When hexagonal intermetallic ScAuSn [#189] is calculated with r2SCAN, the formation energy per atom is -0.67 eV per atom. We ran HISS+SOC on WMoS2Se2 [P2/m] and found that its theoretical E_g^dir is 1.835 eV and its hole effective mass (harmonic mean over directions) is 0.748 m_0. In the lab, WMoS2Se2 (alloy, P63/mmc) shows an optical gap of 1.74 eV (nanostructure, UV-Vis absorbance). We ran r2SCAN on the (111) surface of Ni [Fm-3m] (6.0 Å film) and found that its total magnetic moment per atom is 0.85 μ_B/atom. When hexagonal HfMoN2 (hafnium molybdenum nitride) [#187] is calculated with rSCAN, the density of states within about 0.4 eV of the Fermi energy is 0.408 states/eV per atom. We ran r2SCAN on a neutral yttrium antisite on the tin site in hexagonal intermetallic La3Y2Sn3 [#193] (supercell size: 32 atoms) and found that its average outward relaxation of the first-neighbor shell around the defect is 0.002 Å and its largest displacement magnitude among host-lattice atoms is 0.260 Å. We ran vdW-DF-C09 on a sheet of NbS2 [P-6m2] (3 layers) and found that its density of states within about 0.2 eV of the Fermi energy is 0.875 states/eV per atom. We ran HSE06+D3(BJ) on trigonal Bi2SbSe3 [#164] and found that its theoretical HOMO-LUMO energy gap ΔE_HL is 0.027 eV. When the (11-20) surface of ZnSe [R3m] (10.0 Å film) is calculated with HISS, the theoretical E_g^dir is 3.308 eV. Experiment gives bulk ZnSe (zincblende, F-43m) a band gap of 2.7 eV (298 K). When the monoclinic intermetallic Sc3Au2Ga4 (001) surface [#12] (21.9 Å thick) is calculated with SG4, the density of states within about 0.2 eV of the Fermi energy is 0.483 states/eV per atom. When a neutral missing vanadium atom (site 4 of 5) in monoclinic intermetallic V11Ir [#12] (supercell size: 24 atoms) is calculated with HSE06, the density of states within about 0.4 eV of the Fermi energy is 0.924 states/eV per atom. We ran LDA on B substituting for C in Hf2CN [R3m] (1 in 7) and found that its density of states within about 0.4 eV of the Fermi energy is 0.344 states/eV per atom. When a substitutional lead impurity at the gallium site in Cr2GaC MAX phase (substitution level 1/8) is calculated with r2SCAN, the a-axis length is 2.949 Å, the unit-cell parameter c is 12.51 Å, the avg. dopant–NN distance (12 neighbors) is 2.867 Å and the relative change in volume per atom is 8.284 %.